AlMgSi (space group P4/nmm, tetragonal) was studied in DFT-r2SCAN, where its wavenumber of the lowest-lying optical phonon at the Brillouin zone centre (negative if imaginary) equals 141.7 cm⁻¹.

ZrCo₂Si₂ (space group I4/mmm, tetragonal) (at 20 GPa) was studied in DFT-PBEsol, where its V/N equals 12.1 A^3/atom.

AlTi₂N MAX phase (-1% biaxial strain in the (0001) plane) was studied in PET-MAD-S 1.6 (machine-learned potential), where its V/N equals 13.0 A^3/atom.

In experiments on AlH3 (R-3c) at ambient pressure, the optical gap is 3.72 eV (powder, UV-vis diffuse reflectance absorption edge). Within DFT-PBEsol, AlH3 (space group R-3c) (at 5 GPa) is found to have a calculated direct band gap of 2.939 eV.

AlIrAgTi (space group F4̄3m, cubic) (on the lattice of TiRuIrAl) was studied in WC, where its DOS within ~0.2 eV of EF equals 0.819 states/eV per atom and its mean Fermi velocity ⟨vF⟩ equals 2.825 10⁵ m/s.

Al₂Mo₃Ti₃ (space group R32, rhombohedral) was studied in DFT-PBE, where its DOS within ~0.2 eV of EF equals 1.166 states/eV per atom.

Within DFT-PBEsol, AlYGe (space group I4₁md, tetragonal) is found to have a crystallographic density Dx of 5.117 g/cm^3, a mean nearest-neighbor separation of 2.638 Å, a cell length a of 4.097 Å, a length of lattice vector c of 14.58 Å and a mean distance between the yttrium site and the 12 closest atoms of 3.154 Å.

vacancy-ordered double perovskite SnCs₂Cl₆ (at 3 GPa) was studied in DFT-PBEsol, where its wavenumber of the lowest-lying optical phonon at the Brillouin zone centre (negative if imaginary) equals 61.81 cm⁻¹, its average lattice thermal conductivity at room temperature equals 1.056 W m-1 K-1 and its lattice thermal conductivity (κxx + κyy + κzz)/3 at room temperature with one isotope per element equals 1.064 W m-1 K-1.

GaAl2As3 (space group P3m1) was studied in HSE06@PBE, where its calculated direct band gap equals 1.870 eV.

TaSi2C3 (space group I-4m2) was studied in DFT (LDA) (remark: without LO-TO splitting), where its maximum zone-center phonon frequency (no LO-TO splitting) equals 801 cm⁻¹.

Within PBEsol+D3(BJ), GaAlSb2 (space group P-4m2) (-1.2% biaxial strain in the (001) plane) is found to have a V/N of 27.7 A^3/atom.

Within PBE0@PBE, AlBP₂ (space group R3m, rhombohedral) (-1% biaxial strain in the (11-20) plane) is found to have a calculated Eg of 1.70 eV.

GaBaGeH (space group P3m1, trigonal) (on the lattice of SrGaGeH) was studied in DFT-r2SCAN, where its calculated direct band gap equals 0.971 eV.

Within DFT-PBEsol, YRu2Si2 (space group I4/mmm) is found to have a bulk modulus B0 of 164 GPa.

Within PET-OMAD-S (machine-learned potential), AuHf₂ (space group I4/mmm, tetragonal) is found to have a bulk modulus B0 of 131 GPa.

RuNbWTa (space group F4̄3m, cubic) was studied in MACE-MPA-0 (machine-learned potential) (remark: without LO-TO splitting), where its maximum zone-center phonon frequency (no LO-TO splitting) equals 229 cm⁻¹.

Within DFT-PBEsol, ZnBa (space group Pm3̄m, cubic) is found to have an electron-phonon resistivity at 300 K of 24.2 uOhm cm.

Within PET-MAD-S 1.6 (machine-learned potential), AlSc₂N₃ (space group Immm, orthorhombic) is found to have a V/N of 10.3 A^3/atom.

cubic Laves phase Ir₂Ca was studied in DFT-r2SCAN, where its V/N equals 17.8 A^3/atom.

cubic AlP (+3% biaxial strain in the (001) plane) was studied in TPSS (remark: doubtful: the result may have an error that comes from the set-up or the analysis), where its electron effective mass equals 0.36 m_0.

In the lab, unstrained Ti (hcp, P63/mmc) shows a resistivity of 43.5 μΩ cm (298 K). Within DFT-PBEsol, alpha-Ti (space group P6₃/mmc, hexagonal) (-1.6% biaxial strain in the (0001) plane) is found to have an electron-phonon resistivity at 300 K of 44.9 uOhm cm.

Within DFT (LDA), ordered RuGe₀.₂₅Si₀.₇₅ (space group R3, rhombohedral) is found to have a formation energy of -0.57 eV atom⁻¹.

Pt2Ga3 (space group P-3m1) was studied in PET-OMat-S (machine-learned potential), where its formation energy equals -0.59 eV atom⁻¹.

Measurements on ZnO (P63mc) find a volume of 11.90 Å³/atom (293 K, diffraction). ZnO (space group F-43m) was studied in DFT-PBEsol, where its V/N equals 11.8 A^3/atom.

NaYS2 (space group R-3m) was studied in DFT (LDA), where its bulk modulus B0 equals 53 GPa.

Within DFT-r2SCAN, Al₃W₂ (space group I4/mmm, tetragonal) is found to have a cell length a of 3.337 Å, a length of lattice vector c of 13.76 Å, a crystallographic density Dx of 9.725 g/cm^3 and a mean nearest-neighbor separation of 2.639 Å.

TiSiC₂ (space group R3m, rhombohedral) (+2% biaxial strain in the (0001) plane) was studied in WC, where its strain-induced change in total energy equals 10.95 meV per atom and its average in-plane stress (tensile positive) equals 7.450 GPa.

β-AlLi (+3% uniaxial strain along [111]) was studied in PET-OMat-S (machine-learned potential), where its strain-induced change in total energy equals 4.830 meV per atom and its uniaxial stress (+ tensile, − compressive) equals 3.071 GPa.

Within DFT-PBEsol, B2AsSb (space group P-4m2) (+2.4% biaxial strain in the (001) plane) is found to have a calculated Eg of 0.45 eV.

Measurements on ZnS (sphalerite, F-43m) at ambient pressure find a bulk modulus of 77.1 GPa (298 K, adiabatic). Within DFT-PBEsol, zinc-blende ZnS (at 12 GPa) is found to have a bulk modulus B0 of 130 GPa.

Within DFT-PBE, ordered Nb₀.₅Ta₀.₅W (space group P4/mmm, tetragonal) is found to have a bulk modulus B0 of 239 GPa.

Experimentally, MgSiO3 (enstatite, Pbca) has a band gap of 8.8 eV (300 K, normal-incidence specular reflectance). Within DFT-r2SCAN, MgSiO3 (space group R-3c) is found to have a calculated direct band gap of 4.678 eV.